Computed values

compound & space group & case & functional & remark & result & experimental value \\
\hline
GeHf$_2$O$_6$ & Immm & - & r²SCAN & - & effective mass of electrons 0.57 mₑ & - \\
MoReTe$_4$ & P-6m2 & - & TPSS & - & DOS within ~0.2 eV of E$_F$ 0.503 states/eV per atom; spin polarization near E$_F$ 38.79 %; maximum spin magnetic moment on a single atom 0.673 Bohr magnetons & - \\
S$_3$Se$_3$Sn$_2$V & P3m1 & - & PBE+D3(BJ) & - & magnetic moment 0.12 Bohr magnetons per atom & - \\
As$_3$Co$_3$Tm & Pnma & - & PBE & - & mean atomic volume 16.3 Å^3/atom & - \\
LiBiO2 & R-3m & - & PBE & - & hole effective mass (harmonic mean over directions) 1.239 mₑ & - \\
Fe4Co3Pd & P4/mmm & - & LDA & - & DOS within ~0.2 eV of E$_F$ 0.813 states/eV per atom; spin polarization near E$_F$ -58.94 %; maximum spin magnetic moment on a single atom 2.727 Bohr magnetons & - \\
Zr3N & R-3c & - & MACE-MPA-0 (machine-learned potential) & - & formation energy from the elements -0.94 eV atom⁻¹ & - \\
H$_4$Mg$_3$O$_5$ & P-3m1 & uniaxial strain ε = +0.8% along [1-100] & MACE-MPA-0+D3(BJ) (machine-learned potential) & - & mean atomic volume 8.3 Å^3/atom & - \\
cubic InN & - & -2.4% (001) biaxial strain, out-of-plane dimension fixed & PBE & - & lowest zone-center optical phonon frequency (negative if imaginary) 466.1 cm-1 & - \\
AsBInSb & Pm & - & r²SCAN & - & average of the 4 shortest interatomic distances from the B site 2.292 Å & - \\
HfCrN2 & P4/mmm & - & r²SCAN & - & magnetic moment 0.77 Bohr magnetons per atom & - \\
VMoC & P3m1 & +1% biaxial strain in the (11-20) plane, other dimensions held & SevenNet-l3i5 (machine-learned potential) & - & strain energy 3.468 meV atom⁻¹; avg. in-plane stress (+ = tension) 4.593 GPa & - \\
MgHgF4 & Cmmm & - & AM05 & doubtful & hole effective mass (harmonic mean over directions) 1.661 mₑ & - \\
HfO$_7$TiY$_2$ & Cm & - & r²SCAN & - & calculated VBM–CBM gap 4.74 eV & - \\
zircon GeO$_4$Th & - & uniaxial strain ε = -3% along [100] & PBEsol & - & lowest zone-center optical phonon frequency (negative if imaginary) 75.45 cm-1; average high-frequency dielectric constant 4.054; isotropically averaged refractive index n(λ → ∞) 2.014 & unstrained GeO4Th (I41/amd): refractive index 1.954 (at 589 nm, along c, polarizing microscope) \\
Li3Fe2NiO6 & C2/m & - & r²SCAN & - & maximum spin magnetic moment on a single atom 4.020 Bohr magnetons & - \\
Al$_2$Ga$_4$InN$_8$Y & Pm & uniaxial strain ε = +1.2% along [100] & PBEsol & - & effective mass of electrons 0.19 mₑ & - \\
Si$_8$Ti$_3$V & Cm & - & PET-OMat-S (machine-learned potential) & - & G$_{VRH}$ 90.67 GPa; Young's modulus (Voigt–Reuss–Hill average) 222.4 GPa & - \\
P$_2$Se$_3$ & - & atomically thin sheet, -1% in-plane uniaxial strain perpendicular to the shortest lattice vector & r²SCAN & - & electron affinity 3.56 eV & - \\
defect chalcopyrite CdGa$_2$Se$_4$ & - & - & PBE+D3 & - & effective mass of electrons 0.14 mₑ & electron mass 0.14 m_e (single crystal, 13 K, analysis of measured exciton spectra) \\
cubic perovskite CoO$_3$Sr & Pm-3m & collinear AFM, moments changing sign from one (111) plane to the next & AM05 & - & magnetic moment 0.00 Bohr magnetons per atom & CoO3Sr (Pm-3m): net moment 0.5 μB/atom (on a bulk sample) \\
CoF$_7$GaLi$_2$ & Imma & - & PBE+U & - & mean atomic volume 12.1 Å^3/atom & - \\
CdPbSSe & R3m & (10-10) plane strained biaxially by -1% & revPBE & - & calculated direct gap E$_g$,dir 0.946 eV & - \\
AuBr & Fm-3m & - & r²SCAN & - & DOS within ~0.2 eV of E$_F$ 0.277 states/eV per atom; ⟨v$_F$⟩ 4.022 10⁵ m/s & - \\
AlGa$_2$In$_3$P$_6$ & P3m1 & - & HSE06 & - & calculated direct gap E$_g$,dir 1.403 eV & - \\
BaCoF$_4$ & Cmc2$_1$ & (001) plane strained biaxially by +1% & r²SCAN & - & magnetic moment 0.50 Bohr magnetons per atom & - \\
Al$_2$MgS$_4$ & Fd-3m & - & PET-MAD-S 1.6 (machine-learned potential) & - & lowest zone-center optical phonon frequency (negative if imaginary) 138.6 cm-1 & - \\
GeNiPtSi & P2$_1$/m & - & PET-OMat-S (machine-learned potential) & - & bulk modulus 142 GPa & - \\
BiNaS$_2$ & I4$_1$/amd & (001) plane strained biaxially by +1% & PET-MAD-S 1.6 (machine-learned potential) & - & mean atomic volume 23.8 Å^3/atom & - \\
La$_2$O$_6$ScTi & P4/mmm & at 8 gigapascals & LAK & doubtful & magnetic moment 0.06 Bohr magnetons per atom & - \\
bct Sn & I4/mmm & - & GFN1-xTB (tight binding) & - & mean atomic volume 19.8 Å^3/atom & volume 29.51 Å³/atom (diffraction) \\
ordered GaTe$_{0.25}$Se$_{0.75}$ & P3m1 & - & PBE+D3(BJ) & - & lattice parameter a 3.856 Å; c-axis length 16.12 Å; density 5.147 g cm⁻³; average nearest-neighbor distance ⟨d$_{NN}$⟩ 2.492 Å & - \\